Computed values

Within HSE06@PBE, a 2D form of In2SeS (R3m, rhombohedral) (N = 2 layers) (remark: doubtful) is found to have an E_vac − E_VBM of 6.10 eV.

TiHfO4 (P21212, orthorhombic) was studied in MACE-MPA-0 (machine-learned potential), where its mean atomic volume equals 11.5 Å³ per atom.

Within HSE06@PBE, BiPO4 (Cmcm, orthorhombic) is found to have a calculated band gap E_g of 5.16 eV. As measured, BiPO4 (P21/c) has a band gap of 4.49 eV (powder, diffuse reflectance).

Within PBE, a 2D form of MoWO6 (Pmn21, orthorhombic) (1-layer slab) is found to have a calculated band gap E_g of 1.03 eV.

Within PBE+D3(BJ), a sheet of FeS (P4/nmm) (4 layers) (remark: doubtful) is found to have a cleavage energy of 0.54 J/m2.

The (100) surface of Cd2HgF6 (Immm) (7.7 Å film) was studied in PBE+D3, where its E_vac − E_VBM equals 6.96 eV.

Within rigid-ion Morse (force field), Sn3SiO8 (C2/m, monoclinic) is found to have a mean atomic volume of 11.0 Å³ per atom.

thortveitite-type Y2Si2O7 was studied in PET-OMat-S (machine-learned potential), where its mean atomic volume equals 13.3 Å³ per atom. In experiments on it, the volume is 12.91 Å³/atom (100 K, diffraction).